DFT results

Task: estimate the AK13 result for SnGe$_4$O$_9$ (C2, No. 5).
Answer: mean electronic relative permittivity 3.474 and long-wavelength refractive index (mean over directions) 1.864

Q: What does PET-OMAD-S (machine-learned potential) give for Ti$_2$SiN (R$\bar{3}$m, No. 166)?
A: The shear modulus (Hill average) is 66.56 GPa, the Young's modulus (Hill average) is 177.8 GPa, the elastic constant C11 is 279.8 GPa, the elastic constant C12 is 118.1 GPa, the elastic constant C13 is 123.0 GPa and the elastic constant C33 is 345.9 GPa.

Task: estimate the HSE06 result for Mg$_4$ZnSe$_5$ (R3m, No. 160) (1.5 GPa).
Answer: calculated band gap 3.1 eV

Task: estimate the SevenNet-0 (machine-learned potential) result for Ir$_2$ZnGe (P4/mmm, No. 123) (remark: without LO-TO splitting).
Answer: highest zone-center phonon 210 cm-1

Q: What does PET-OMAD-S (machine-learned potential) give for Zr2AgIn (Pmmm)?
A: The shear modulus (Hill average) is 36.23 GPa, the Young's modulus (Hill average) is 96.89 GPa, the Poisson's ratio (Hill average) is 0.337, the longitudinal speed of sound in a polycrystal is 4.199 km/s, the transverse speed of sound in a polycrystal is 2.082 km/s and the elastic Debye temperature is 255.8 K.

Task: estimate the PBEsol result for NaLuP$_2$O$_6$ (R3, No. 146).
Answer: elastic Debye temperature 258.9 K

Q: What does PBEsol give for SnSi$_7$ (Cm, No. 8) (ε$_{biax}$ = +1.6% in the (001) plane, all other strains zero)?
A: The energy relative to the unstrained cell is 6.769 meV/atom and the mean in-plane stress, positive in tension is 3.038 GPa.

Q: What does r2SCAN give for Na$_2$HgSnCl$_6$ (R3, No. 146)?
A: The volume is 27 Å³/atom.

Task: estimate the r2SCAN result for Be$_2$HgZnSe$_4$ (Cm, No. 8) ([100]–[010] shear strain: +1.8%).
Answer: lowest optical phonon at the zone centre (negative if imaginary) 28.55 cm⁻¹, mean electronic relative permittivity 6.851 and long-wavelength refractive index (mean over directions) 2.618

Task: estimate the WC result for Mg$_2$ZnO$_3$ (I4/mmm, No. 139) (under uniaxial strain of -0.8% in the [001] direction).
Answer: calculated smallest direct gap 3.427 eV

Task: estimate the revTPSS result for NbIr$_2$Cu (I4/mmm, No. 139).
Answer: density of states within about 0.2 eV of the Fermi level 0.571 states/eV per atom and mean Fermi velocity 5.062 10⁵ m/s

Q: What does r2SCAN give for In$_3$Al$_2$P$_2$As$_3$ (R3m, No. 160)?
A: The calculated band gap is 1.1 eV.

Task: estimate the r2SCAN result for AlCu (P6/mmm) (-2.4% uniaxial strain along [1-100]).
Answer: lattice constant a 4.919 Å, density 5.093 g/cm³, mean distance to the nearest neighbour 2.480 Å, shortest distance from Al to its first shell of neighbours 2.459 Å, longest distance from Al to its first shell of neighbours 2.526 Å and mean transverse strain 0.780 %
In experiments on unstrained AlCu (η, C2/m), the density is 5.31 g/cm³.

Q: What does SCAN give for Rh$_2$CdHg$_3$ (Cmmm, No. 65) (under uniaxial strain of -3% in the [010] direction)?
A: The density of states within about 0.2 eV of the Fermi level is 0.369 states/eV per atom.

Q: What does r2SCAN give for Cs$_2$CaCdBi$_2$ (P$\bar{4}$m2, No. 115)?
A: The formation energy is -0.7 eV/atom.

Q: What does PET-OMAD-S (machine-learned potential) give for Ag$_2$CdSiS$_4$ (Pmn2$_1$, No. 31) ([010]–[100] shear strain: +2.4%)?
A: The energy relative to the unstrained cell is 0.558 meV/atom and the shear stress is 0.361 GPa.

Task: estimate the r2SCAN result for Cs$_2$GeCl$_5$Br (I4mm, No. 107) (under uniaxial strain of +1.6% in the [110] direction).
Answer: energy relative to the unstrained cell 0.328 meV/atom and uniaxial stress, positive in tension 0.209 GPa

Q: What does HSE06+D3(BJ) give for In$_3$TeS$_2$ (C2/m, No. 12)?
A: The bulk modulus is 31 GPa.

Task: estimate the PET-OMat-S (machine-learned potential) result for Na3Ba3AsSb2 (P-62m).
Answer: lowest optical phonon at the zone centre (negative if imaginary) 65.31 cm⁻¹

Task: estimate the AM05 result for YCd$_2$PO$_6$ (R$\bar{3}$, No. 148).
Answer: calculated smallest direct gap 1.989 eV

Task: estimate the r2SCAN result for Cu$_2$ZnSiSe$_2$Te$_2$ (Fmm2, No. 42).
Answer: lattice constant a 8.094 Å, lattice constant b 8.215 Å, lattice constant c 11.46 Å, density 5.526 g/cm³, mean distance to the nearest neighbour 2.431 Å and shortest distance from Cu to its first shell of neighbours 2.414 Å

Q: What does PBEsol give for CsK2Ag3Sb2 (R-3m) (remark: doubtful)?
A: The mean electronic relative permittivity is 9.070 and the long-wavelength refractive index (mean over directions) is 3.012.

Q: What does r2SCAN give for CdSiP$_2$ chalcopyrite (+2% isotropic strain within the (100) plane)?
A: The volume is 22 Å³/atom.

Task: estimate the vdW-DF-cx result for Hf$_2$InAlC (P4/mmm, No. 123).
Answer: density of states within about 0.2 eV of the Fermi level 0.584 states/eV per atom

Task: estimate the HSE06 result for Sn$_3$SeTe$_2$ (P$\bar{3}$m1, No. 164) (at the lattice parameters of Pb$_3$SeTe$_2$).
Answer: calculated band gap 0.3 eV

Q: What does PET-MAD-S 1.6 (machine-learned potential) give for NaAlMo$_2$O$_8$ (P$\bar{3}$m1, No. 164)?
A: The elastic constant C44 is 15.43 GPa, the Poisson's ratio (Hill average) is 0.290, the longitudinal speed of sound in a polycrystal is 4.908 km/s, the transverse speed of sound in a polycrystal is 2.667 km/s and the elastic Debye temperature is 368.2 K.

Task: estimate the LDA result for Zn$_3$WN$_4$ (I$\bar{4}$2m, No. 121).
Answer: lowest optical phonon at the zone centre (negative if imaginary) 144.3 cm⁻¹

Q: What does GW (G₀W₀@r2SCAN) give for SiC (P$\bar{6}$m2, No. 187)?
A: The calculated band gap is 2.6 eV.
Measurements on SiC (6H) find a band gap of 3.0 eV (approximate value).

Q: What does r2SCAN give for PNO (Cc, No. 9) (-1.5% isotropic strain within the (001) plane)?
A: The lowest optical phonon at the zone centre (negative if imaginary) is 232.1 cm⁻¹, the mean lattice thermal conductivity at 300 K is 58.16 W/(m K) and the mean lattice thermal conductivity at 300 K with a single isotope of each element is 58.23 W/(m K).

Task: estimate the MS0 result for Ba3AsBr3 (Pm-3m).
Answer: electron effective mass 0.43 m_e

Task: estimate the HSE06 result for MgHfIrGa (F$\bar{4}$3m, No. 216).
Answer: calculated smallest direct gap 1.786 eV, hole mass (harmonic mean over directions) 0.513 m_e, shear modulus (Hill average) 60.64 GPa, Young's modulus (Hill average) 161.6 GPa, elastic constant C11 190.2 GPa and elastic constant C12 145.7 GPa

Q: What does PBEsol give for rutile-type RuO$_2$ (under uniaxial strain of +0.5% in the [100] direction)?
A: The volume is 10 Å³/atom.
In the lab, unstrained RuO2 (P42/mnm) shows a volume of 10.45 Å³/atom (diffraction).